First-principles data

| Crystal | Space group | experiment | Functional | B<sub>0</sub> [GPa] |
|---|---|---|---|---|
| tricalcium orthophosphate | P-1 | Ca3(PO4)2 (R-3m): bulk modulus = 100.2 GPa (powder, 300 K, synchrotron XRD in diamond-anvil cell to 40 GPa) | r²SCAN | 74 |
| Y3NiSb3 | P4/nmm | - | r²SCAN | 71 |
| MgHf(BO<sub>3</sub>)<sub>2</sub> | R-3 | - | r²SCAN+rVV10 | 157 |
| CoNi<sub>5</sub> | P-6m2 | - | r²SCAN | 218 |
| HfTi<sub>2</sub>Ru<sub>3</sub> | P-3m1 | - | r²SCAN | 220 |
| CsZr<sub>4</sub>N<sub>5</sub> | Cmmm | - | r²SCAN+rVV10 | 168 |
| ThPt<sub>3</sub>Be<sub>2</sub> | P6/mmm | - | PBEsol | 190 |
| SnRuTe | P2<sub>1</sub>/c | - | r²SCAN+rVV10 | 116 |
| NaSr<sub>4</sub>GdAg<sub>6</sub>(AsO<sub>4</sub>)<sub>6</sub> | P1 | - | r²SCAN | 62 |
| Ba2CuS3 | Immm | - | r²SCAN+rVV10 | 52 |
| NaCdZn2AlSe5 | P212121 | - | r²SCAN | 45 |
| Mg<sub>4</sub>B<sub>6</sub>O<sub>13</sub> | I-43m | - | r²SCAN | 183 |
| LiCa<sub>2</sub>Si<sub>3</sub> | P6/mmm | - | PBEsol | 52 |
| PbCuV<sub>2</sub>O<sub>8</sub> | C2/m | - | r²SCAN+U | 84 |
| Sr20Ag33 | Cm | - | r²SCAN+rVV10 | 34 |
| yttrium dialuminide | P6/mmm | YAl2 (Fd-3m): bulk modulus = 80 GPa | r²SCAN | 78 |